Computed values

Calculations on Y3Fe5O12 (Ia-3d) with HSEsol yield a calculated smallest direct band-gap energy E$_g$,dir of 3.19 eV. Experiment gives it a band gap of 3.0 eV. With r2SCAN0, we obtain for Pb4Ga4GeS12 (P-421c) (on the r2SCAN structure) a calculated smallest direct band-gap energy E$_g$,dir of 4.13 eV. In experiments on it, the band gap is 2.35 eV (tetragonal, approximate). Calculations on otavite (CdCO$_3$) (R$\bar{3}$c, rhombohedral) with r2SCAN0 yield a calculated smallest direct band-gap energy E$_g$,dir of 6.86 eV. Calculations on rock-salt PbTe (Fm$\bar{3}$m, cubic) (using the r2SCAN-rVV10 relaxed structure) with G0W0@HSE06 yield a calculated smallest direct band-gap energy E$_g$,dir of 1.29 eV. In the lab, it shows a smallest direct gap of 0.32 eV (rocksalt, 300 K). Calculations on scheelite WCaO$_4$ (single point on the r2SCAN geometry) with LC-ωPBE yield a calculated smallest direct band-gap energy E$_g$,dir of 11.39 eV. Calculations on In$_2$BP$_3$O$_{12}$ (P6$_3$/m, hexagonal) with PBE0 yield a calculated smallest direct band-gap energy E$_g$,dir of 6.84 eV. With PBE+U, we obtain for ErBiW2O9 (Pnma) (remark: 4f levels left out) a calculated smallest direct band-gap energy E$_g$,dir of 3.15 eV. With PBE0, we obtain for Ba2YGaTe5 (Cmc21) (on the r2SCAN+rVV10 structure) a calculated smallest direct band-gap energy E$_g$,dir of 1.70 eV. Measurements on Ba2YGaTe5 (Cmc21) find a band gap of 1.08 eV (powder, diffuse reflectance).